DFT results

Q: What does MACE-MPA-0 (machine-learned potential) give for barium strontium zirconium oxide (BaSrZr₂O₆) (space group Fm3̄m)?
A: The Poisson's ratio (Hill average) is 0.262, the longitudinal speed of sound in a polycrystal is 6.968 km/s, the transverse speed of sound in a polycrystal is 3.958 km/s and the elastic Debye temperature is 530.0 K.

Q: What does MACE-MPA-0 (machine-learned potential) give for nickel copper telluride (Ni₂CuTe₄) (space group Fd3̄m)?
A: The Poisson's ratio (Hill average) is 0.349, the longitudinal speed of sound in a polycrystal is 3.608 km/s, the transverse speed of sound in a polycrystal is 1.738 km/s and the elastic Debye temperature is 204.9 K.

Measurements on Au (Fm-3m) find a Poisson's ratio of 0.44 (polycrystal, 295 K), a longitudinal speed of sound of 3.24 km/s (polycrystal, 295 K), a transverse speed of sound of 1200 m/s (293 K, hard-drawn) and a Debye temperature of 175 K (from electrical resistivity).
Q: What does GGA-PBE give for fcc Au?
A: The Poisson's ratio (Hill average) is 0.435, the longitudinal speed of sound in a polycrystal is 2.997 km/s, the transverse speed of sound in a polycrystal is 1.013 km/s and the elastic Debye temperature is 131.1 K.

Task: estimate the LDA result for Ge2 S3 Se1 (space group R3̄m).
Answer: Poisson's ratio (Hill average) 0.286, longitudinal speed of sound in a polycrystal 4.559 km/s, transverse speed of sound in a polycrystal 2.498 km/s and elastic Debye temperature 309.0 K

Q: What does PET-OMat-S (machine-learned potential) give for the Mg-Ag compound MgAg₂ (space group Fd3̄m)?
A: The Poisson's ratio (Hill average) is 0.377, the longitudinal speed of sound in a polycrystal is 3.639 km/s, the transverse speed of sound in a polycrystal is 1.617 km/s and the elastic Debye temperature is 200.5 K.

Experiment gives YCu (Pm-3m) a Poisson's ratio of 0.3 (from measured elastic constants). Experiment gives YCu (Pnma) a Debye temperature of 260 K (calorimetric, calorimetry 2-80 K).
Task: estimate the GGA-PBEsol result for CsCl-type YCu.
Answer: Poisson's ratio (Hill average) 0.296, longitudinal speed of sound in a polycrystal 4.499 km/s, transverse speed of sound in a polycrystal 2.423 km/s and elastic Debye temperature 296.3 K

In experiments on Nb3Sb (Pm-3n), the Debye temperature is 345 K (by calorimetry).
Task: estimate the r²SCAN result for Nb3Sb (space group Pm-3n).
Answer: Poisson's ratio (Hill average) 0.294, longitudinal speed of sound in a polycrystal 5.716 km/s, transverse speed of sound in a polycrystal 3.086 km/s and elastic Debye temperature 388.4 K

In the lab, Mn (A12, I-43m) shows a longitudinal speed of sound of 5560 m/s and a transverse speed of sound of 3280 m/s. In the lab, Mn (I-43m) shows a Debye temperature of 420 K (calorimetric, fit at T near theta/2). In the lab, Mn (cubic) shows a Poisson's ratio of 0.24.
Q: What does GGA-PBEsol give for Mn (space group Fm3̄m) (remark: doubtful)?
A: The Poisson's ratio (Hill average) is 0.306, the longitudinal speed of sound in a polycrystal is 7.519 km/s, the transverse speed of sound in a polycrystal is 3.978 km/s and the elastic Debye temperature is 607.3 K.

Experiment gives Fe (Im-3m) a Poisson's ratio of 0.293 (293 K), a longitudinal speed of sound of 5960 m/s (298 K, Armco iron) and a transverse speed of sound of 3220 m/s, or 3.22 km/s. Experiment gives Fe (α, bcc, Im-3m) a Debye temperature of 467 K.
Task: estimate the GGA-PBEsol result for Fe (space group Fm3̄m) (remark: doubtful).
Answer: Poisson's ratio (Hill average) 0.245, longitudinal speed of sound in a polycrystal 7.858 km/s, transverse speed of sound in a polycrystal 4.569 km/s and elastic Debye temperature 703.9 K

As measured, Cu (Fm-3m) has a Poisson's ratio of 0.33 (fcc, polycrystal), a longitudinal speed of sound of 4.76 km/s (polycrystal, 295 K), a transverse speed of sound of 2250 m/s, or 2.25 km/s (polycrystal, ultrasonic) and a Debye temperature of 345 K (0 K, from elastic constants).
Task: estimate the GGA-PBEsol result for fcc Cu.
Answer: Poisson's ratio (Hill average) 0.340, longitudinal speed of sound in a polycrystal 5.163 km/s, transverse speed of sound in a polycrystal 2.543 km/s and elastic Debye temperature 378.6 K

Q: What does GGA-PBEsol give for O6 Sr2 Te1 Zn1 (space group Fm3̄m)?
A: The Poisson's ratio (Hill average) is 0.279, the longitudinal speed of sound in a polycrystal is 6.219 km/s, the transverse speed of sound in a polycrystal is 3.441 km/s and the elastic Debye temperature is 492.2 K.

Measurements on Al (Fm-3m) find a Poisson's ratio of 0.34 (face-centered cubic), a longitudinal speed of sound of 6.42 km/s (approximate), a transverse speed of sound of 3040 m/s (298 K, rolled) and a Debye temperature of 385 K (calorimetric, Debye fit near T = 0.3 theta).
Task: estimate the GGA-PBEsol result for Al (space group Fm3̄m).
Answer: Poisson's ratio (Hill average) 0.339, longitudinal speed of sound in a polycrystal 6.628 km/s, transverse speed of sound in a polycrystal 3.273 km/s and elastic Debye temperature 431.6 K